Crystal, Space group, Functional, Remark, Result, measured
"charge-neutral VV in 3C-SiC with one germanium atom each in the side and back positions at an applied strain of (+2, +2, −2)%", -, "PBE (216 sites)", -, longitudinal zero-field splitting 789.0 MHz; Fermi contact interaction for carbon-13 at C1 71.3 MHz; dipolar coupling constant b for ¹³C on site C1 21.7 MHz, -
AlGaN with 90% Al content doped with 10^18.7 cm⁻³ of silicon and grown at 1120 °C under Δμ(N) = −0.18 eV, -, HSE (32% exact exchange) defect energies with charge neutrality, the most electrons that any dose of the donor gives, base-10 logarithm of the doping limit per cm³ 15.70, -
La₃Ti₂N₆, "I4/mmm, tetragonal", r²SCAN, -, net magnetization 0.00 Bohr magnetons per atom, -
AcRhAlSi₂, "I4mm, tetragonal", r²SCAN, -, calculated bandgap energy 0.00 eV, -
KPbBiF₆, "Cmcm, orthorhombic", r²SCANh, -, mean atomic volume 16.6 Å3/atom, -
Nb-doped (10^20.7 cm⁻³) WSe₂ alloyed with 30% WS₂ and grown at 650 °C with an anion share of 0.7, -, r²SCAN, -, log10 of the hole concentration in cm⁻³ 20.70; acceptor ionization energy E_A 0.0905 eV; supersaturation in energy terms 0.0181 eV, -
K₂ZnO₂(121) surface, "Ibam, orthorhombic", r²SCAN+rVV10, -, surface formation energy 0.58 J m⁻², -
RbAcMo2O8, I-4m2, r²SCAN, -, net magnetization 0.00 Bohr magnetons per atom, -
Ca₂(BF₄)F₃, "C2/m, monoclinic", r²SCAN+rVV10, -, formation energy -3.77 eV/atom, -
calcium amide (Ca(NH₂)₂), "I4₁/amd, tetragonal", an optimally tuned hybrid, -, calculated bandgap energy 5.91 eV, -
dipotassium molybdate (K₂MoO₄), "Pnma, orthorhombic", r²SCAN, -, mean atomic volume 18.8 Å3/atom, K2MoO4 (C2/m): volume = 18.21 Å³/atom (diffraction)
rocksalt quicklime, "Fm3̄m, cubic", r²SCAN+rVV10, -, net magnetization 0.00 Bohr magnetons per atom, -
lithium orthovanadate (Li₃VO₄), "Pmn2₁, orthorhombic", r²SCAN, -, formation energy -2.55 eV/atom, -
Cs₂Cd₂O₃, "C2/m, monoclinic", r²SCAN+rVV10, -, formation energy -1.30 eV/atom, -
Ru₃Pt on the Ru(0001) substrate at a temperature of 175 °C and a pressure of 1000 Pa, -, RPBE, -, lowest exchange energy E_ex with the second layer 1.02 eV; O + H reaction barrier 1.51 eV; activation energy for OH + H 1.03 eV, -
"diamond (C), doped with 10^18.5 cm⁻³ Be, grown at 1600 °C", -, r²SCAN, an upper limit, log₁₀ of the concentration of compensating charges in cm⁻³ 12, -